Task: estimate the r²SCAN result for K2MgCr2O8·2H2O (space group P-1).
Answer: volume per atom 12 Å^3/atom
When it is measured, the volume is 12.42 Å³/atom (diffraction).